When stannite-type Cu2ZnGeSe4 (shear strain of +5.4% between the [001] and [100] directions) is calculated with CAM-B3LYP, the calculated minimum direct energy gap is 3.322 eV, the E_strain is 9.077 meV atom⁻¹ and the shear stress τ is 2.401 GPa. In the lab, unstrained Cu2ZnGeSe4 (I-4) shows a band gap of 1.38 eV (powder, diffuse reflectance).
When SrScZn2Ga2 [P-3m1] is calculated with LDA, the density of states within about 0.2 eV of the Fermi energy is 0.413 states/eV per atom.
When AlGeP [P3m1] is calculated with PET-MAD-S 1.6 (machine-learned potential) (remark: without LO-TO splitting), the maximum zone-center phonon frequency (no LO-TO splitting) is 440 cm⁻¹.
When SrCaHgP2 [Cmc21] is calculated with r2SCAN, the enthalpy of formation is -1.02 eV per atom.
We ran r2SCAN on Hf2ZrPb3 [Cmmm] and found that its calculated E_g is 0.00 eV.
When MgTiRhTl [F-43m] is calculated with HSE06, the calculated E_g is 0.73 eV.
We ran r2SCAN on beta-Sn [I41/amd] (-2% biaxial strain in the (110) plane) and found that its frequency of the lowest Γ-point optical mode (negative values denote imaginary frequencies) is 47.34 cm⁻¹, its EPC constant λ is 0.693 and its mean free path of electrons at 300 K is 9.903 nm. Experiment gives unstrained Sn (I41/amd) an electron–phonon coupling constant of 0.72 (inversion of superconducting tunnelling spectra).
We ran PET-MAD-S 1.6 (machine-learned potential) on RuPt2AgAl2 [P-4m2] and found that its enthalpy of formation is -0.22 eV per atom.
When Ti5C2N3 [P-6m2] is calculated with HISS, the V/N is 9.9 Å³ per atom.
When LaScGe2 [Amm2] is calculated with HSE06, the calculated E_g is 0.00 eV.
We ran vdW-DF3-opt1 on SnZn3Se2Te2 [Amm2] and found that its hole eff. mass (directional harmonic avg.) is 0.424 m_e.
We ran PET-MAD-S 1.6+D3(BJ) (machine-learned potential) on Mg4HgS2Se3 [R3m] (+2.4% shear strain between [11-20] and [0001]) and found that its E_strain is 0.838 meV atom⁻¹ and its shear stress τ is 0.415 GPa.
When SnSi2CGe2 [I-4m2] is calculated with r2SCAN, the V/N is 19.1 Å³ per atom.
When MgHfPd2 [Fm-3m] is calculated with HSE06, the V/N is 16.9 Å³ per atom.
When CsKH2S2 [Pm] (+2% biaxial strain parallel to (100)) is calculated with vdW-DF3-opt2, the calculated minimum direct energy gap is 2.752 eV.
We ran SevenNet-0+D3(BJ) (machine-learned potential) on Ag2SnSeSTe [Cc] and found that its V/N is 28.0 Å³ per atom.